LuAlTa2O8 (Imm2, #44)
functional: HSE06
remark: without LO-TO splitting
highest-frequency Γ mode without LO–TO splitting: 874 cm^-1

Mg2CdZn2Se5 (R3m, #160), +1.5% biaxial strain parallel to (0001), zero out-of-plane strain
functional: GGA-PBEsol
remark: without LO-TO splitting
highest-frequency Γ mode without LO–TO splitting: 306 cm^-1

CsCl-type LiPd (Pm-3m, #221), under biaxial strain of +3% in the (111) plane
functional: LDA
remark: without LO-TO splitting
highest-frequency Γ mode without LO–TO splitting: 432 cm^-1

NiO (P3m1)
functional: rigid-ion Morse (force field)
remark: without LO-TO splitting
highest-frequency Γ mode without LO–TO splitting: 664 cm^-1
measured: NiO (R-3m): highest zone-centre phonon 398.6 cm⁻¹ (295 K, infrared reflectivity)

BaSrCa2As2O (I4mm, #107), lattice parameters set to BaSrCa2Sb2O values
functional: HSE06
remark: without LO-TO splitting
highest-frequency Γ mode without LO–TO splitting: 312 cm^-1

Sn3S5Se (P31m, #157), +1.5% biaxial strain parallel to (0001), zero out-of-plane strain
functional: r²SCAN+D3(BJ)
remark: without LO-TO splitting
highest-frequency Γ mode without LO–TO splitting: 325 cm^-1

SrMgCo2Si2 (P-3m1, #164)
functional: HSEsol
remark: doubtful; without LO-TO splitting
highest-frequency Γ mode without LO–TO splitting: 356 cm^-1

In3AlN3Sb (P3m1)
functional: HSE06
remark: without LO-TO splitting
highest-frequency Γ mode without LO–TO splitting: 723 cm^-1